Computed values

PBEsol predicts that Ca2RhCuGa in Imm2 (at 1.5 GPa) has a lowest optical phonon at the zone centre (negative if imaginary) of 103.6 cm⁻¹. When SnS2 (P-3m1) is measured, the highest zone-centre phonon is 339 cm⁻¹ (single crystal, room-temperature far-infrared reflectivity). rVV10 gives SnS2 (tin disulfide) in I4/mmm (remark: without LO-TO splitting) a top optical phonon of 213 cm-1. rev-vdW-DF2 gives MoSeTe in R3m (+1.5% biaxial strain in the (0001) plane) a strain normal to the (0001) plane of -1.041 %. RPA@r²SCAN gives CaH2CdO2Cl2 in P3m1 an energy of formation of -1.80 eV/atom. PET-MAD-S 1.6 (machine-learned potential) predicts that In4SSe5 in C2/m has a shear modulus (Hill average) of 23.64 GPa, a Young's modulus (Hill average) of 60.24 GPa, a Poisson's ratio (Hill average) of 0.274, a longitudinal speed of sound in a polycrystal of 3.632 km/s, a transverse speed of sound in a polycrystal of 2.026 km/s and an elastic Debye temperature of 228.0 K. LDA gives Cr3Pd2 in Fmmm a density of states within about 0.4 eV of the Fermi level of 1.093 states/eV per atom. PBEsol gives body-centered tetragonal indium a resistivity times mean free path, ρλ (in the basal plane) of 7.250 10⁻¹⁶ Ω m² and a resistivity times mean free path, ρλ (along c) of 7.079 10⁻¹⁶ Ω m². HISS+SOC predicts that TiNbCN in R-3m has a calculated band gap of 0.00 eV.